formula, symmetry, case, functional, result, measured
InGaAl3P5, R3m, +2.4% (0001) biaxial strain, SCAN, mean atomic volume 22 Å³/atom, -
C3H5N3O8, Cmc21, -0.5% biaxial strain in the (001) plane, r²SCAN+D3(BJ), cell parameter a 13.90 Å; lattice constant b 9.405 Å; c 5.746 Å; calculated density 1.866 g/cm3; mean nearest-neighbour (NN) spacing 1.178 Å; min. C–1NN distance 1.087 Å, "C3H5N3O8 (Cmc21): a = 14.046, b = 9.607, c = 5.903 Å (293 K, diffraction, on the paper's own axes)"
Ca2CuRh3, R-3m, -, PBEsol+DMFT, theoretical electronic band gap 0.0 eV, -
Na2ScPSe2S2, P2/m, -, CAM-B3LYP, theoretical electronic band gap 3.8 eV, -
CrIr3Ru2, Amm2, -0.5% uniaxial strain along [010], vdW-DF-cx, theoretical electronic band gap 0.0 eV, -
Rb2CsNbO4, I-42m, -, evGW0@r²SCAN, theoretical electronic band gap 5.5 eV, -
Mg2MnSe3, Imm2, -, PBEsol, Hill-averaged shear modulus GH 14.23 GPa; isotropic Young's modulus in the Voigt–Reuss–Hill (VRH) scheme 39.02 GPa; largest atomic spin magnetic moment 4.245 μ_B; MAE (positive for easy axis) -0.013 meV per atom; Ku -0.079 MJ/m³; orbital moment m_orb of the most strongly magnetic element 0.011 μ_B, -
MgGeS3, Pnma, -, r2SCAN, mean atomic volume 18 Å³/atom, -
CoNiPt6, I4/mmm, -, r2SCAN, mean atomic volume 14 Å³/atom, -
Sc3GaAlSb5, Imm2, -, PET-MAD-S 1.6 (machine-learned potential), mean atomic volume 33 Å³/atom, -
WO3, P-421m, +1.5% (110) biaxial strain, TASK, theoretical electronic band gap 1.9 eV, unstrained WO3 (phase not stated): band gap 2.6 eV (direct)
WRuCoAl, Pmmm, -, PBEsol, mean atomic volume 13 Å³/atom, -